Computed values

[RPBE] TaSiSb (P4/nmm), compare: mixture: GGA-RPBE atomic volume = 18.79 Å^3/atom, RPBE formation energy = -0.263 eV/atom
[RPBE] Mo5SiSb2 (I4/mcm), compare: mixture: GGA-RPBE atomic volume = 16.79 Å^3/atom, RPBE formation energy = 0.107 eV/atom
[RPBE] Al12Pd (Cmmm), compare: mixture: GGA-RPBE atomic volume = 17.14 Å^3/atom, RPBE formation energy = -0.116 eV/atom
[RPBE] Bi4K3Te8 (P-3m1), compare: mixture: GGA-RPBE atomic volume = 39.37 Å^3/atom, RPBE formation energy = -0.488 eV/atom
[RPBE] Cu12La7Sr5O36 (C2), compare: mixture: GGA-RPBE atomic volume = 12.10 Å^3/atom, RPBE formation energy = -1.545 eV/atom
[RPBE] Al2Sr2O5 (Ima2), compare: mixture: GGA-RPBE atomic volume = 13.16 Å^3/atom, RPBE formation energy = -2.724 eV/atom
[RPBE] Rh3Ti6Y (Cmcm), compare: mixture: GGA-RPBE atomic volume = 17.78 Å^3/atom, RPBE formation energy = -0.538 eV/atom
[RPBE] Heusler AlZrCu2, compare: elements: GGA-RPBE atomic volume = 15.64 Å^3/atom, RPBE formation energy = -0.357 eV/atom
[RPBE] rock-salt SnAs (Fm-3m), compare: structure: GGA-RPBE atomic volume = 25.07 Å^3/atom, RPBE formation energy = 0.011 eV/atom
[RPBE] Gd2Pt (Pnma), compare: elements: GGA-RPBE atomic volume = 26.91 Å^3/atom, RPBE formation energy = -0.875 eV/atom, maximum local magnetic moment (RPBE) = 7.02 μB; vs experiment: volume = 25.52 Å³/atom (diffraction)
[RPBE] Ac3Au2Si2 (Immm), compare: mixture: GGA-RPBE atomic volume = 29.02 Å^3/atom, RPBE formation energy = -0.713 eV/atom